Calculated properties

We ran rev-vdW-DF2 on lead sulfide (PbS) (Cmcm) and found that its directionally averaged hole effective mass (harmonic mean) is 0.205 m0 and its median photon energy of the optical transitions is 3.000 eV. In the lab, PbS (Fm-3m) shows a hole mass of 0.1 m_e.

When Fe2Sb3 (R-3c) is calculated with HSE12, the electronic DOS in a window of about ±0.2 eV centered on the Fermi energy is 0.333 states/eV per atom, the spin polarisation of the electronic states near the Fermi level is 0.52 % and the max. atomic spin moment ms is 3.193 Bohr magnetons.

When α-GeTe (R3m) (+4.5% shear strain between [1-100] and [11-20]) is calculated with HSE12, the calculated band-gap energy is 0.41 eV. In the lab, unstrained GeTe (R3m) shows an optical gap of 0.8 eV (crystalline, approximate absorption edge, probably Burstein-shifted above the true gap).

We ran PBEsol on NiSn8 (P-62m) and found that its electronic DOS in a window of about ±0.2 eV centered on the Fermi energy is 0.433 states/eV per atom, its isotropic shear modulus μ (Hill approximation) is 11.71 GPa, its Young's modulus (Voigt–Reuss–Hill average) is 32.77 GPa, its elastic modulus C11 is 67.38 GPa, its elastic modulus C12 is 52.88 GPa and its elastic modulus C13 is 40.22 GPa.

We ran r2SCAN on C15 PuPt2 and found that its volume is 19.0 Å3/atom. When it is measured, the volume is 18.53 Å³/atom (diffraction).

We ran PET-OMat-S (machine-learned potential) on europium hydride chloride (EuHCl) (P4/nmm) (+0.5% uniaxial strain along [110]) and found that its total energy per atom referenced to zero strain is 0.097 meV atom⁻¹ and its uniaxial stress (tension positive) is 0.325 GPa.

When wurtzite-stannite Ag2HgSnSe4 (+2% uniaxial strain along [001], other dimensions held) is calculated with r2SCAN, the calculated band-gap energy is 0.00 eV.

When Bi6O8S (R-3) (at 7.5 GPa) is calculated with HSE06, the calculated band-gap energy is 2.56 eV.

We ran optB88-vdW on RbF5 (I41/amd) and found that its ΔEf is -1.25 eV/atom.

We ran r2SCAN+rVV10 on PdSiS2Te (C2/m) (remark: doubtful) and found that its directionally averaged hole effective mass (harmonic mean) is 6.445 m0.

We ran r2SCAN on Ga2AlP3 (Cm) and found that its average of the 4 shortest interatomic distances from the P site is 2.363 Å.

We ran r2SCAN on AgTi7 (Fm-3m) and found that its volume is 17.3 Å3/atom.

When L12 TiPd3 (Pm-3m) (-2.4% biaxial strain in the (111) plane) is calculated with optB88-vdW, the volume is 14.7 Å3/atom. Experiment gives unstrained TiPd3 (Pm-3m) a volume of 13.94 Å³/atom (diffraction).

We ran PBEsol on ScHfP (P4/nmm) and found that its electronic DOS in a window of about ±0.2 eV centered on the Fermi energy is 0.825 states/eV per atom, its isotropic shear modulus μ (Hill approximation) is 60.80 GPa, its Young's modulus (Voigt–Reuss–Hill average) is 156.0 GPa, its elastic modulus C11 is 159.3 GPa, its elastic modulus C12 is 99.67 GPa and its elastic modulus C13 is 81.25 GPa.

We ran r2SCAN+D3(BJ) on Na2La2SbCl5 (I4/mmm) and found that its calculated density is 3.064 g/cm^3, its mean distance to the closest neighbouring atom is 2.882 Å, its a is 6.140 Å, its c lattice constant is 17.90 Å and its average of the 6 shortest interatomic distances from the Sb site is 3.114 Å.

We ran HSE06 on Sc2BiSe (R3m) and found that its calculated band-gap energy is 0.00 eV.

When InB3SbAs3 (P1) is calculated with PET-OMat-S (machine-learned potential), the isotropic shear modulus μ (Hill approximation) is 55.63 GPa, the Young's modulus (Voigt–Reuss–Hill average) is 137.3 GPa, the polycrystalline Poisson's ratio ν (Hill average) is 0.234, the Vickers hardness predicted by an empirical model is 8.400 GPa, the polycrystalline P-wave velocity is 5.372 km/s and the aggregate shear-wave velocity VS is 3.166 km/s.

When Cd5Se4Te (R3m) is calculated with GAM, the calculated band-gap energy is 0.00 eV. As measured, CdSe0.8Te0.2 (alloy, P63mc) has a band gap of 1.56 eV (film, optical absorption).

We ran rVV10 on C6H14Se5 (C2) (at 3 GPa) and found that its conduction-band effective mass is 0.85 m0.

We ran r2SCAN on H-type lanthanum disilicate (P-1) and found that its maximum first-shell bond length around silicon is 1.669 Å.

When Ca2AlCrF10 (P-1) (at 3 GPa) is calculated with HSE06, the magnetic moment per atom is 0.21 μB per atom.

When Hg5ZnS2Te4 (P3m1) (+1% uniaxial strain along [1-100]) is calculated with SOGGA, the total energy per atom referenced to zero strain is 0.301 meV atom⁻¹ and the uniaxial stress (tension positive) is 0.378 GPa.

When GaAlSb2 (Pmm2) is calculated with TPSS (remark: doubtful: it includes the strain energy of another functional's geometry), the energy relative to the P-4m2 ordering with 22% unlike pairs is 1.028 meV atom⁻¹.

We ran r2SCAN on Co3NiIn12 (Amm2) and found that its maximum first-shell bond length around cobalt is 2.945 Å.